Calculated properties

Sc<sub>3</sub>P<sub>2</sub> (P4/m) (-1% biaxial strain parallel to (001)) was studied in DFT-PBE, where its cell volume per atom equals 19.0 Å3/atom.
Within PW91, AgAlO8Pt3 (R3m) is found to have a cell volume per atom of 12.2 Å3/atom.
Within DFT-PBEsol, TiTaAl<sub>2</sub> (Amm2) is found to have a cell volume per atom of 16.1 Å3/atom.
When KMnF3 (Pm-3m) is measured, the volume is 14.68 Å³/atom (240 K, diffraction). cubic potassium trifluoromanganate was studied in DFT-PBEsol, where its cell volume per atom equals 14.6 Å3/atom.
Measurements on unstrained SiC (24-layer polytype, R3m) find a volume of 10.37 Å³/atom (diffraction). rock-salt SiC (Fm-3m) (+3% biaxial strain in the (001) plane) was studied in PET-MAD-S 1.6 (machine-learned potential), where its cell volume per atom equals 8.5 Å3/atom.
Within DFT-PBE, FeCoPtNi (Pmmm) is found to have a cell volume per atom of 12.5 Å3/atom.
Within DFT-PBE, WMo<sub>3</sub>N<sub>4</sub> (P-3m1) (+3% biaxial strain parallel to (0001)) is found to have a cell volume per atom of 10.5 Å3/atom.
Within DFT-PBEsol, chalcopyrite zinc silicon diphosphide is found to have a cell volume per atom of 18.7 Å3/atom.
When Ni2MnIn (Fm-3m) is measured, the volume is 14.01 Å³/atom (diffraction). Within DFT-PBE, Ni2MnIn (Fm-3m) is found to have a cell volume per atom of 13.9 Å3/atom.
Experiment gives TaGe2 (P6222) a volume of 15.79 Å³/atom (diffraction). CrSi2-type tantalum digermanide was studied in PET-OMat-S (machine-learned potential), where its cell volume per atom equals 16.5 Å3/atom.
CdSnSeTe (P3m1) was studied in PET-OMat-S (machine-learned potential), where its cell volume per atom equals 35.5 Å3/atom.
Within DFT-PBE, AuCdSn<sub>2</sub> (P-3m1) is found to have a cell volume per atom of 26.1 Å3/atom.
Within DFT (LDA), Pb2HfTiO6 (P4mm) is found to have a cell volume per atom of 12.9 Å3/atom.
CSiO<sub>4</sub> (I4<sub>1</sub>md) was studied in PET-OMat-S (machine-learned potential), where its cell volume per atom equals 9.8 Å3/atom.
antiperovskite Sr3SnO (Pm-3m) was studied in LAK, where its cell volume per atom equals 28.1 Å3/atom.
Within DFT-r2SCAN, Hf4CoIr3Sb4 (P-43m) (-1.5% uniaxial strain along [111]) is found to have a cell volume per atom of 20.0 Å3/atom.
GaNbC<sub>2</sub> (P6<sub>3</sub>mc) was studied in DFT-PBEsol, where its cell volume per atom equals 13.1 Å3/atom.
GeSi<sub>5</sub> (P-3m1) was studied in GFN1-xTB (tight binding), where its cell volume per atom equals 22.4 Å3/atom.
Within GFN1-xTB (tight binding), Pb<sub>2</sub>SeTe (R-3m) is found to have a cell volume per atom of 27.9 Å3/atom.
Within DFT-r2SCAN, Hf3CrN4 (Pm-3m) is found to have a cell volume per atom of 11.1 Å3/atom.
Within PET-OMAD-S (machine-learned potential), AgCu5Sn2 (Pmm2) (-0.8% biaxial strain in the (001) plane) is found to have a cell volume per atom of 14.5 Å3/atom.
AgCuAl (P3m1) (uniaxial strain ∥ [0001]: +1.2%) was studied in EAM (force field), where its cell volume per atom equals 15.4 Å3/atom.
In experiments on unstrained NaAuF4 (I4/mcm), the volume is 13.90 Å³/atom (diffraction). Within PET-OMat-S (machine-learned potential), sodium tetrafluoroaurate(III) (I4/mcm) (+2% biaxial strain parallel to (110)) is found to have a cell volume per atom of 15.3 Å3/atom.
Within GFN1-xTB (tight binding), GaAlP<sub>2</sub> (P3m1) (at a pressure of 1 GPa) is found to have a cell volume per atom of 21.6 Å3/atom.
Mg<sub>4</sub>CBr<sub>4</sub> (I4/mmm) (at a pressure of 6 GPa) was studied in DFT-PBE, where its cell volume per atom equals 18.4 Å3/atom.
Measurements on YB2 (P6/mmm) find a volume of 11.98 Å³/atom (diffraction). AlB2-type yttrium diboride was studied in DFT-r2SCAN, where its cell volume per atom equals 12.1 Å3/atom.
ilmenite CoMnO<sub>3</sub> (+0.8% biaxial strain parallel to (0001)) was studied in MACE-MPA-0 (machine-learned potential) (remark: not the ground state), where its cell volume per atom equals 10.5 Å3/atom.
Within PET-OMat-S (machine-learned potential), Pd<sub>4</sub>Au<sub>3</sub>Ag<sub>2</sub>In<sub>3</sub> (P-3m1) is found to have a cell volume per atom of 17.8 Å3/atom.
SnMoTe<sub>4</sub> (P2/m) was studied in rev-vdW-DF2, where its cell volume per atom equals 28.7 Å3/atom.
Within LAK, SnVGe<sub>2</sub> (P-4m2) is found to have a cell volume per atom of 27.9 Å3/atom.
Si<sub>7</sub>Ge (Cm) was studied in DFT-PBEsol, where its cell volume per atom equals 20.3 Å3/atom.
Within rev-vdW-DF2, GeBi<sub>4</sub>Te<sub>7</sub> (P-3m1) is found to have a cell volume per atom of 33.4 Å3/atom.